When Ga4N3P in I-42m, no. 121 is calculated with PBEsol on HSE06 bands + spin-orbit coupling, the mean mobility of electrons over crystal directions at 300 K is 1966 cm² V⁻¹ s⁻¹, the mobility of electrons within the basal plane at T = 300 K is 1847 cm² V⁻¹ s⁻¹ and the electron mobility along the c axis at 300 K is 2202 cm² V⁻¹ s⁻¹. We ran PBEsol on HSE06 bands + spin-orbit coupling on AlSiTe in R-3m and found that its mean mobility of electrons over crystal directions at 300 K is 49.83 cm² V⁻¹ s⁻¹, its mobility of electrons within the basal plane at T = 300 K is 47.59 cm² V⁻¹ s⁻¹, its electron mobility along the c axis at 300 K is 54.31 cm² V⁻¹ s⁻¹, its hole mobility μh at 300 K (averaged over directions) is 316.9 cm² V⁻¹ s⁻¹, its μh,ab (300 K) is 144.8 cm² V⁻¹ s⁻¹ and its hole mobility parallel to c at T = 300 K is 661.1 cm² V⁻¹ s⁻¹. When 3R-MoSe2 is calculated with PBEsol on HSE06 bands + spin-orbit coupling, the mean mobility of electrons over crystal directions at 300 K is 150.9 cm² V⁻¹ s⁻¹, the mobility of electrons within the basal plane at T = 300 K is 138.1 cm² V⁻¹ s⁻¹, the electron mobility along the c axis at 300 K is 176.6 cm² V⁻¹ s⁻¹, the 300 K electron mobility averaged within the strain plane is 138.1 cm² V⁻¹ s⁻¹, the electron drift mobility at 300 K, perpendicular to the strain plane is 176.6 cm² V⁻¹ s⁻¹ and the hole mobility μh at 300 K (averaged over directions) is 190.4 cm² V⁻¹ s⁻¹. Experiment gives MoSe2 (P63/mmc) an electron mobility of 15 cm²/(V s) (298 K, n-type) and an electron mobility of 175 cm²/(V s) (single crystal, in the basal plane, 295 K, Hall mobility, Hall effect). When rubidium lithium zinc selenide (RbLiZnSe2) in I-4m2, no. 119 is calculated with PBEsol on HSE06 bands + spin-orbit coupling (remark: doubtful), the mean mobility of electrons over crystal directions at 300 K is 136.7 cm² V⁻¹ s⁻¹, the mobility of electrons within the basal plane at T = 300 K is 145.9 cm² V⁻¹ s⁻¹ and the electron mobility along the c axis at 300 K is 118.2 cm² V⁻¹ s⁻¹. We ran PBEsol on HSE06 bands + spin-orbit coupling on zinc oxide (ZnO) (+2.25% [0001]/[1-100] shear strain) and found that its mean mobility of electrons over crystal directions at 300 K is 338.2 cm² V⁻¹ s⁻¹. Experiment gives unstrained ZnO (wurtzite, P63mc) an electron mobility of 200 cm²/(V s) (bulk). When lithium indium sulfide (LiInS2) in R-3m, no. 166 is calculated with PBEsol on HSE06 bands + spin-orbit coupling (remark: doubtful), the mean mobility of electrons over crystal directions at 300 K is 60.80 cm² V⁻¹ s⁻¹, the mobility of electrons within the basal plane at T = 300 K is 66.19 cm² V⁻¹ s⁻¹, the electron mobility along the c axis at 300 K is 50.02 cm² V⁻¹ s⁻¹, the hole mobility μh at 300 K (averaged over directions) is 14.17 cm² V⁻¹ s⁻¹, the μh,ab (300 K) is 16.81 cm² V⁻¹ s⁻¹ and the hole mobility parallel to c at T = 300 K is 8.884 cm² V⁻¹ s⁻¹. When scandium aluminum nitride (ScAlN2) in C2/m, no. 12 (uniaxially strained by -1% along [100]) is calculated with PBEsol on HSE06 bands + spin-orbit coupling, the mean mobility of electrons over crystal directions at 300 K is 289.8 cm² V⁻¹ s⁻¹, the electron mobility μe in the loading direction at T = 300 K is 342.9 cm² V⁻¹ s⁻¹, the electron mobility μe at 300 K averaged over directions normal to the stress axis is 263.2 cm² V⁻¹ s⁻¹, the hole mobility μh at 300 K (averaged over directions) is 189.3 cm² V⁻¹ s⁻¹, the hole mobility parallel to the applied stress at 300 K is 167.4 cm² V⁻¹ s⁻¹ and the mean transverse hole mobility μh (⊥ loading axis, T = 300 K) is 200.3 cm² V⁻¹ s⁻¹. When GeS in P3m1, no. 156 (+2% equibiaxial strain in (0001)) is calculated with PBEsol on HSE06 bands + spin-orbit coupling, the mean mobility of electrons over crystal directions at 300 K is 92.67 cm² V⁻¹ s⁻¹, the 300 K electron mobility averaged within the strain plane is 101.7 cm² V⁻¹ s⁻¹ and the electron drift mobility at 300 K, perpendicular to the strain plane is 74.71 cm² V⁻¹ s⁻¹. We ran PBEsol on HSE06 bands + spin-orbit coupling on GeSi3 in P3m1 (remark: doubtful) and found that its mean mobility of electrons over crystal directions at 300 K is 636.2 cm² V⁻¹ s⁻¹, its mobility of electrons within the basal plane at T = 300 K is 866.0 cm² V⁻¹ s⁻¹, its electron mobility along the c axis at 300 K is 176.6 cm² V⁻¹ s⁻¹, its 300 K electron mobility averaged within the strain plane is 866.0 cm² V⁻¹ s⁻¹, its electron drift mobility at 300 K, perpendicular to the strain plane is 176.6 cm² V⁻¹ s⁻¹ and its hole mobility μh at 300 K (averaged over directions) is 3627 cm² V⁻¹ s⁻¹. When WMoS3Se in P3m1 (+3.6% uniaxial strain along [0001]) is calculated with PBEsol on HSE06 bands + spin-orbit coupling, the mean mobility of electrons over crystal directions at 300 K is 201.2 cm² V⁻¹ s⁻¹, the electron mobility μe in the loading direction at T = 300 K is 0.019 cm² V⁻¹ s⁻¹, the electron mobility μe at 300 K averaged over directions normal to the stress axis is 301.9 cm² V⁻¹ s⁻¹, the hole mobility μh at 300 K (averaged over directions) is 209.7 cm² V⁻¹ s⁻¹, the hole mobility parallel to the applied stress at 300 K is 44.24 cm² V⁻¹ s⁻¹ and the mean transverse hole mobility μh (⊥ loading axis, T = 300 K) is 292.4 cm² V⁻¹ s⁻¹. We ran PBEsol on HSE06 bands + spin-orbit coupling on AlBNP in Pmc2_1, no. 26 (+2% equibiaxial strain in (001)) and found that its mean mobility of electrons over crystal directions at 300 K is 151.3 cm² V⁻¹ s⁻¹, its 300 K electron mobility averaged within the strain plane is 188.8 cm² V⁻¹ s⁻¹, its electron drift mobility at 300 K, perpendicular to the strain plane is 76.31 cm² V⁻¹ s⁻¹, its hole mobility μh at 300 K (averaged over directions) is 155.7 cm² V⁻¹ s⁻¹, its mean in-plane hole mobility at 300 K (plane of strain) is 191.2 cm² V⁻¹ s⁻¹ and its hole mobility perpendicular to the strained plane at 300 K is 84.72 cm² V⁻¹ s⁻¹. We ran PBEsol on HSE06 bands + spin-orbit coupling on scandium indium yttrium nitride (Sc2InYN4) in P4mm, no. 99 and found that its mean mobility of electrons over crystal directions at 300 K is 215.5 cm² V⁻¹ s⁻¹, its mobility of electrons within the basal plane at T = 300 K is 323.0 cm² V⁻¹ s⁻¹, its electron mobility along the c axis at 300 K is 0.325 cm² V⁻¹ s⁻¹, its hole mobility μh at 300 K (averaged over directions) is 119.4 cm² V⁻¹ s⁻¹, its μh,ab (300 K) is 173.3 cm² V⁻¹ s⁻¹ and its hole mobility parallel to c at T = 300 K is 11.57 cm² V⁻¹ s⁻¹. When scandium indium nitride (Sc3InN4) in P4/mmm, no. 123 (uniaxially strained by +1% along [001]) is calculated with PBEsol on HSE06 bands + spin-orbit coupling, the mean mobility of electrons over crystal directions at 300 K is 371.2 cm² V⁻¹ s⁻¹ and the electron mobility μe at 300 K averaged over directions normal to the stress axis is 556.8 cm² V⁻¹ s⁻¹. We ran PBEsol on HSE06 bands + spin-orbit coupling on N2SiZn in R-3m, no. 166 (remark: doubtful) and found that its mean mobility of electrons over crystal directions at 300 K is 135.2 cm² V⁻¹ s⁻¹, its mobility of electrons within the basal plane at T = 300 K is 130.0 cm² V⁻¹ s⁻¹ and its electron mobility along the c axis at 300 K is 145.7 cm² V⁻¹ s⁻¹. When scandium indium nitride (ScIn2N3) in P-3m1, no. 164 (-1.5% equibiaxial strain in (0001)) is calculated with PBEsol on HSE06 bands + spin-orbit coupling, the mean mobility of electrons over crystal directions at 300 K is 1271 cm² V⁻¹ s⁻¹, the 300 K electron mobility averaged within the strain plane is 1228 cm² V⁻¹ s⁻¹, the electron drift mobility at 300 K, perpendicular to the strain plane is 1358 cm² V⁻¹ s⁻¹, the hole mobility μh at 300 K (averaged over directions) is 148.0 cm² V⁻¹ s⁻¹, the mean in-plane hole mobility at 300 K (plane of strain) is 196.7 cm² V⁻¹ s⁻¹ and the hole mobility perpendicular to the strained plane at 300 K is 50.58 cm² V⁻¹ s⁻¹. We ran PBEsol on HSE06 bands + spin-orbit coupling on AlAsInP in P3m1, no. 156 and found that its mean mobility of electrons over crystal directions at 300 K is 1529 cm² V⁻¹ s⁻¹, its mobility of electrons within the basal plane at T = 300 K is 1613 cm² V⁻¹ s⁻¹, its electron mobility along the c axis at 300 K is 1361 cm² V⁻¹ s⁻¹, its electron mobility μe in the loading direction at T = 300 K is 1613 cm² V⁻¹ s⁻¹, its electron mobility μe at 300 K averaged over directions normal to the stress axis is 1487 cm² V⁻¹ s⁻¹ and its hole mobility μh at 300 K (averaged over directions) is 188.6 cm² V⁻¹ s⁻¹. When B1 GaN (uniaxially strained by -1% along [001]) is calculated with PBEsol on HSE06 bands + spin-orbit coupling, the mean mobility of electrons over crystal directions at 300 K is 857.5 cm² V⁻¹ s⁻¹, the electron mobility μe in the loading direction at T = 300 K is 533.1 cm² V⁻¹ s⁻¹, the electron mobility μe at 300 K averaged over directions normal to the stress axis is 1020 cm² V⁻¹ s⁻¹, the hole mobility μh at 300 K (averaged over directions) is 83.87 cm² V⁻¹ s⁻¹, the hole mobility parallel to the applied stress at 300 K is 99.89 cm² V⁻¹ s⁻¹ and the mean transverse hole mobility μh (⊥ loading axis, T = 300 K) is 75.86 cm² V⁻¹ s⁻¹. In the lab, unstrained GaN (wurtzite, P63mc) shows an electron mobility of 1250 cm²/(V s) (298 K) and a hole mobility of 30 cm²/(V s) (300 K). When Be2SSe in P-4m2, no. 115 (at a pressure of 1.5 GPa) is calculated with PBEsol on HSE06 bands + spin-orbit coupling, the mean mobility of electrons over crystal directions at 300 K is 698.9 cm² V⁻¹ s⁻¹, the mobility of electrons within the basal plane at T = 300 K is 600.5 cm² V⁻¹ s⁻¹, the electron mobility along the c axis at 300 K is 895.5 cm² V⁻¹ s⁻¹, the hole mobility μh at 300 K (averaged over directions) is 259.1 cm² V⁻¹ s⁻¹, the μh,ab (300 K) is 275.1 cm² V⁻¹ s⁻¹ and the hole mobility parallel to c at T = 300 K is 227.2 cm² V⁻¹ s⁻¹. When LiNOZr in P-6m2, no. 187 is calculated with PBEsol on HSE06 bands + spin-orbit coupling, the mean mobility of electrons over crystal directions at 300 K is 92.72 cm² V⁻¹ s⁻¹, the mobility of electrons within the basal plane at T = 300 K is 134.8 cm² V⁻¹ s⁻¹ and the electron mobility along the c axis at 300 K is 8.581 cm² V⁻¹ s⁻¹. When AlB2N3 in Cm, no. 8 (+2% equibiaxial strain in (001)) is calculated with PBEsol on HSE06 bands + spin-orbit coupling, the mean mobility of electrons over crystal directions at 300 K is 94.99 cm² V⁻¹ s⁻¹, the 300 K electron mobility averaged within the strain plane is 103.5 cm² V⁻¹ s⁻¹ and the electron drift mobility at 300 K, perpendicular to the strain plane is 77.94 cm² V⁻¹ s⁻¹. When Zn2SeTe in R3m (+3% biaxial strain in the (0001) plane) is calculated with PBEsol on HSE06 bands + spin-orbit coupling (remark: doubtful), the mean mobility of electrons over crystal directions at 300 K is 629.4 cm² V⁻¹ s⁻¹, the 300 K electron mobility averaged within the strain plane is 608.6 cm² V⁻¹ s⁻¹, the electron drift mobility at 300 K, perpendicular to the strain plane is 670.9 cm² V⁻¹ s⁻¹, the hole mobility μh at 300 K (averaged over directions) is 113.3 cm² V⁻¹ s⁻¹, the mean in-plane hole mobility at 300 K (plane of strain) is 148.8 cm² V⁻¹ s⁻¹ and the hole mobility perpendicular to the strained plane at 300 K is 42.25 cm² V⁻¹ s⁻¹. When hafnium tin oxide (HfSnO4) in I-4m2, no. 119 is calculated with PBEsol on HSE06 bands + spin-orbit coupling, the mean mobility of electrons over crystal directions at 300 K is 155.2 cm² V⁻¹ s⁻¹, the mobility of electrons within the basal plane at T = 300 K is 154.9 cm² V⁻¹ s⁻¹ and the electron mobility along the c axis at 300 K is 155.8 cm² V⁻¹ s⁻¹. We ran PBEsol on HSE06 bands + spin-orbit coupling on barium strontium telluride (BaSrTe2) in R3m, no. 160 and found that its mean mobility of electrons over crystal directions at 300 K is 35.90 cm² V⁻¹ s⁻¹, its mobility of electrons within the basal plane at T = 300 K is 38.21 cm² V⁻¹ s⁻¹, its electron mobility along the c axis at 300 K is 31.30 cm² V⁻¹ s⁻¹, its hole mobility μh at 300 K (averaged over directions) is 39.74 cm² V⁻¹ s⁻¹, its μh,ab (300 K) is 25.15 cm² V⁻¹ s⁻¹ and its hole mobility parallel to c at T = 300 K is 68.94 cm² V⁻¹ s⁻¹. When yttrium scandium gallium nitride (YSc2GaN4) in Cmmm, no. 65 (-2.4% equibiaxial strain in (001)) is calculated with PBEsol on HSE06 bands + spin-orbit coupling, the mean mobility of electrons over crystal directions at 300 K is 600.7 cm² V⁻¹ s⁻¹, the 300 K electron mobility averaged within the strain plane is 538.4 cm² V⁻¹ s⁻¹, the electron drift mobility at 300 K, perpendicular to the strain plane is 725.2 cm² V⁻¹ s⁻¹, the hole mobility μh at 300 K (averaged over directions) is 340.8 cm² V⁻¹ s⁻¹, the mean in-plane hole mobility at 300 K (plane of strain) is 401.4 cm² V⁻¹ s⁻¹ and the hole mobility perpendicular to the strained plane at 300 K is 219.5 cm² V⁻¹ s⁻¹.